Simulation summary

compound; space group; system; measured; theory; remark; theoretical direct band gap [eV]
Na2SO4-V; -; +3% biaxial strain in (001), no Poisson relaxation; -; r2SCAN meta-GGA; -; 5.737
GaBN2; Pmm2; at 4.5 GPa; -; r2SCAN meta-GGA; -; 2.851
CuAlF4; Cmmm; pressurized to 2 GPa; -; HSE06 hybrid DFT; -; 2.958
ZnPb3O4; P4mm; [100] axis strained uniaxially by +1%; -; PBE+D3(BJ); -; 1.758
pyrochlore Cd2Ta2O7; -; -; -; DFT (PBEsol); -; 2.378
In2Al2AsSb3; Pmm2; -1.6% biaxial strain parallel to (100); -; HSE06 hybrid DFT; -; 1.074
WS3; P-42_1m; -; -; DFT-LDA; -; 0.987
ScGa2BN4; Cm; pressurized to 5 GPa; -; DFT (PBE); -; 2.305
In6PAs5; P3m1; +1.2% biaxial strain parallel to (0001); -; r2SCAN meta-GGA; doubtful: the gap is so narrow that the bands may be crossed or inverted; 0.109
SrPbO3; Cmcm; -; SrPbO3 (Pnma): band gap = 1.76 eV (optical); PBE0@PBE; -; 2.683
Al3NP2; C222; [100] axis strained uniaxially by +1%; -; DFT (PBEsol); doubtful: the gap is so narrow that the bands may be crossed or inverted; 0.269
Cs3BrI2; C2/m; +3% biaxial strain in (010), no Poisson relaxation; -; DFT (PBEsol); -; 3.668
Pb2SSe; P4/nmm; -; PbS0.5Se0.5 (alloy, Fm-3m): band gap = 0.33 eV (300 K); vdW-DF; -; 0.805
TaVO5; P2_1/m; -3% biaxial strain parallel to (010); -; r2SCAN meta-GGA; -; 1.919
InB5N6; P-62m; -; -; rev-vdW-DF2; -; 3.268
LiAgF2; R-3m; uniaxially strained by -3% along [1-100], zero transverse strain; -; RPBE; -; 2.956
ScInN2; Cm; -1.2% uniaxial strain along [100]; -; DFT (PBEsol); -; 0.918
Sr3ReH7; P63/mmc; +3% uniaxial strain along [0001], other dimensions held; -; HSE06@PBE; -; 1.835
Hf2ZrSnS8; I-42m; -; -; DFT (PBE); -; 1.252
HfSnO4; P4/mmm; -; -; DFT (PBE); -; 0.941
Cd3SSe2; P-3m1; -; -; HSE06 hybrid DFT; -; 1.176
GaY3N4; P3m1; -; -; GW (G₀W₀@PBE); -; 1.834
TiSi3O8; C2/m; -; -; PBE0; -; 4.313
TiSiC2; P6_3mc; [0001] axis strained uniaxially by +3%; -; DFT (PBE); -; 1.166